Simulation summary

Crystal, Space group, measured, Method, Volume [Å³ per atom]
δ-NbN, -, volume = 10.47 Å³/atom (diffraction), DFT-PBE, 10.9
ordered Sn0.25Ge0.75, Cc, -, GFN1-xTB (tight binding), 23.4
Sr2ZrSnO6, I4/m, -, SevenNet-0+D3(BJ) (machine-learned potential), 13.8
α-ZnCl2, -, ZnCl2 (P21/c): volume = 25.33 Å³/atom (diffraction), DFT-PBEsol, 25.4
AlH3, Pnnm, "volume = 9.52 Å³/atom (293 K, diffraction)", DFT-PBEsol, 9.4
TiPdSi2, Pmn21, -, DFT-PBE, 14.7
ordered MoSe1.25S0.75, Cm, -, r²SCAN+D3(BJ), 19.6
WSeS, C2/m, -, SevenNet-0+D3(BJ) (machine-learned potential), 18.8
MoW2Ta2, I4mm, -, EAM (force field), 16.6
BiAlNiPd, Pmn21, -, DFT-PBE, 17.5
ordered Mg0.25Zn0.75O, P-43m, -, PET-MAD-S 1.6 (machine-learned potential), 11.8
PtFeSr2O6, P4/mmm, -, DFT-PBE, 12.4